First-principles data

formula; method; computed Eg (direct) [eV]; experimental value
ilmenite NaNbO3; LDA; 4.080; NaNbO3 (Pbcm): smallest direct gap = 4.45 eV (295 K, spectroscopic ellipsometry)